Calculated properties

MgNi2Al in P4/mmm was studied in LAK, where its mean density of states in a window of roughly ±0.4 eV centred on EF equals 0.495 states/eV per atom.

RbReCl6 (rubidium rhenium chloride) in R-3 was studied in PBEsol+SOC, where its net spin moment equals 0.2 μB per atom.

the Y-Zn-Sn compound YZnSn2 in P4/nmm ((001) in-plane biaxial strain of +1%) was studied in DFT-LDA, where its mean density of states in a window of roughly ±0.2 eV centred on EF equals 0.402 states/eV per atom, its strain energy equals 1.987 meV per atom and its ⟨σ∥⟩ (tension positive) equals 1.465 GPa.

PtPbBiO6 (platinum lead bismuth oxide) in P312 was studied in DFT (PBEsol), where its mean density of states in a window of roughly ±0.2 eV centred on EF equals 0.360 states/eV per atom.

Within r2SCAN meta-GGA, BiInSb2S6 in Imm2 is found to have a volume per atom of 24 Å³ per atom.

Within DD-PBE0, Mg3SeS2 in Cmcm is found to have a computed bandgap of 4.4 eV.

SrPtWO6 (strontium platinum tungsten oxide) in P312 was studied in PET-OMAD-S (machine-learned potential), where its incompressibility equals 103 GPa.

Within HSE06 hybrid DFT, ordered Ba0.5Sr0.5NbO3 in Fm-3m (at 5 GPa) is found to have a mean density of states in a window of roughly ±0.2 eV centred on EF of 0.199 states/eV per atom.

SrB2PtO6 in R-3 (at 4 GPa) was studied in revPBE0, where its computed bandgap equals 4.9 eV.

Within r²SCAN+D3(BJ)-ATM, Zr2Ta2Au in I4/mmm is found to have a mean density of states in a window of roughly ±0.2 eV centred on EF of 0.906 states/eV per atom, a Drude ħω_p (rms average over x, y and z) of 4.474 eV, a free-carrier plasma energy in the ab plane of 4.681 eV, a c-axis Drude plasma frequency of 4.028 eV, an orientationally averaged ρλ figure of merit of 10.31 10⁻¹⁶ Ω m² and a basal-plane resistivity scaling figure of merit (ρ0λ) of 9.509 10⁻¹⁶ Ω m².

Within rVV10, BiSb3S6 in Cm (at 1.5 GPa) is found to have a volumetric change of -4.457 %.

In the lab, MnAlGe (P4/nmm) at ambient pressure shows a volume of 15.15 Å³/atom (diffraction). Cu2Sb-type MnAlGe (at 5 GPa) was studied in DFT (PBEsol), where its volume per atom equals 14 Å³ per atom.

As measured, KN3 (I4/mcm) has a formation enthalpy of -1.4 kJ/mol (298 K). KN3 (potassium nitride) in R-3m was studied in PBEsol+D3(BJ), where its formation energy per atom equals -0.3 eV/atom.

Sn3STe2 in Cm was studied in PET-OMat-S (machine-learned potential), where its formation energy per atom equals -0.3 eV/atom.

SrCu4In in F-43m was studied in LAK, where its mean density of states in a window of roughly ±0.2 eV centred on EF equals 0.418 states/eV per atom.

YSi2Ge2 in P-3m1 was studied in r2SCAN meta-GGA, where its D_calc equals 4.795 g/cm3, its average nearest-neighbour interatomic distance equals 2.572 Å, its lattice parameter a equals 4.334 Å, its unit cell dimension c equals 6.182 Å and its average Si-site bond length (4 nearest neighbors) equals 2.507 Å.

BaCu3O4 (barium copper oxide) in Cmmm was studied in DFT (PBEsol) (remark: without LO-TO splitting), where its ω_max(Γ) equals 558 cm-1.

Within PBEsol+DMFT, Ta2Ti2CN in P-3m1 is found to have a largest long-lived d-shell local moment in the paramagnetic state of 0.100 Bohr magnetons, a largest instantaneous d-shell magnetic moment of 1.527 Bohr magnetons and a quasiparticle mass enhancement of 1.087.

the Cr-Co compound CrCo2 in P6_3/mmc was studied in r2SCAN meta-GGA, where its lowest Γ-point phonon frequency excluding acoustic modes (imaginary reported as negative) equals 86.92 cm-1.

Within N12, ordered Sn0.1Ge0.1Si0.8 in Cm is found to have a CBM effective mass of 0.26 m_0.

Within AM05, SrCaAgAs (strontium calcium silver arsenide) in F-43m is found to have a formation energy per atom of -0.7 eV/atom.

Within MACE-MPA-0 (machine-learned potential), LuCuO2 (lutetium copper oxide) in R-3m is found to have a volume per atom of 15 Å³ per atom.

Ti4AlSiC2 in P-6m2 was studied in DFT (PBEsol), where its mean density of states in a window of roughly ±0.2 eV centred on EF equals 0.389 states/eV per atom, its shear modulus (VRH average) equals 124.6 GPa, its VRH Young's modulus equals 296.4 GPa, its elastic constant C11 equals 317.9 GPa, its elastic constant C12 equals 70.16 GPa and its elastic constant C13 equals 87.31 GPa.

Within DFT (PBEsol), In5AlP4Sb2 in P3m1 (+1.5% uniaxial strain along [1-100], other dimensions held) is found to have a lowest Γ-point phonon frequency excluding acoustic modes (imaginary reported as negative) of 25.24 cm-1.